Formula; Space group; System; Method; Result; measured
CdHgZn₂Te₃Se; Cm; -; DFT-r2SCAN; formation energy per atom -0.49 eV per atom; -
Fr2LiTl3Cl6; Amm2; -; DFT-PBEsol; directional harmonic mean hole mass ⟨1/m_h*⟩⁻¹ 0.731 m_e; -
TiRuNiAl; F-43m; -; DFT-HSE06; "avg. Fermi velocity v_F 4.172 10⁵ m/s; single-crystal elastic constant C11 173.0 GPa; single-crystal elastic constant C12 223.5 GPa; single-crystal elastic constant C44 119.1 GPa"; -
B2 NiAl; Pm-3m; +4.5% shear strain between [110] and [001]; CHGNet 0.3.0 (machine-learned potential); lowest zone-centre optic mode frequency (negative when imaginary) 163.1 cm^-1; -
Mg₃Er; Fm-3m; -; DFT-PBEsol; "density of states within about 0.2 eV of the Fermi energy 2.037 states/eV per atom; avg. Fermi velocity v_F 1.455 10⁵ m/s; spin polarization ratio near the Fermi energy -80.21 %; largest local spin magnetic moment μ_spin 2.464 μB"; -
WVN; C2/m; -; r2SCAN+SOC; formation energy per atom -0.53 eV per atom; -
LiGaGe; F-43m; -; OFR2; volume per atom 17.2 Å³/atom; LiGaGe (P63mc): volume = 17.07 Å³/atom (diffraction)
Nb₃W₂Al; P4/mmm; -; DFT-HSE06; volume per atom 16.7 Å³/atom; -
SiGe9; I-4m2; +0.8% uniaxial strain along [110]; Tersoff (force field); volume per atom 22.4 Å³/atom; -
NaBiZr₂O₆; R3; -; r2SCAN+D3(BJ)-ATM; electron effective mass 0.65 m_e; -
FeAgNi; I4mm; -; DFT-PBEsol; magnetic moment per atom 1.09 μB per atom; -
Zr3Ti2Ag; P4/mmm; -; MACE-MPA-0 (machine-learned potential); volume per atom 20.3 Å³/atom; -
NbRh₂Al₃; P4/mmm; -1% biaxial strain in the (001) plane; DFT-PBEsol; lowest zone-centre optic mode frequency (negative when imaginary) 116.7 cm^-1; -
In₂Ga₂AlSb₅; Imm2; -; DFT-r2SCAN; directional harmonic mean hole mass ⟨1/m_h*⟩⁻¹ 0.072 m_e; -
V₄GaGe; P4/mmm; +2% biaxial strain in the (001) plane, other dimensions held; WC; density of states within about 0.2 eV of the Fermi energy 0.835 states/eV per atom; -
LaGdLu₂Co₄Si₄; Imm2; -; DFT-r2SCAN; "density of states within about 0.4 eV of the Fermi energy 0.521 states/eV per atom; spin polarization ratio near the Fermi energy 0.81 %; modulus of rigidity (Hill average) 49.93 GPa; Hill-averaged Young's modulus 122.2 GPa; highest phonon frequency at q = 0 for the cell used in the calculation 395.0 cm^-1; largest local spin magnetic moment μ_spin 7.148 μB"; -
Nb2Ge; P-62m; -; DFT-r2SCAN; volume per atom 17.1 Å³/atom; -
AgAl₂AsSe₂; I-4m2; -; MS0; formation energy per atom -0.64 eV per atom; -
NaLi₂BiI₆; R3; +3% biaxial strain in the (0001) plane; PET-OMat-S (machine-learned potential); volume per atom 38.2 Å³/atom; -
MgZr₃C; Pm-3m; -; DFT (LDA); volume per atom 18.5 Å³/atom; -
GeSn₆C; P3m1; -1.2% biaxial strain in the (0001) plane; DFT-r2SCAN; "density of states within about 0.2 eV of the Fermi energy 0.310 states/eV per atom; total energy per atom referenced to zero strain 2.599 meV atom⁻¹; ⟨σ_∥⟩ (tension positive) -1.256 GPa"; -
MgNiCuZn; F-43m; -; DFT (LDA); lowest zone-centre optic mode frequency (negative when imaginary) 160.8 cm^-1; -
NaRbTa₂S₄; P-3m1; -; PET-MAD-S 1.6 (machine-learned potential); "single-crystal elastic constant C44 42.21 GPa; Poisson's ratio (Voigt–Reuss–Hill average) 0.242; polycrystalline longitudinal sound velocity 4.663 km s⁻¹; transverse sound velocity v_t of the polycrystalline aggregate 2.722 km s⁻¹; elastic Debye temperature θ_D 334.6 K"; -
Al2PSb; Pmc21; at 4 GPa; DFT-r2SCAN; volume per atom 23.4 Å³/atom; -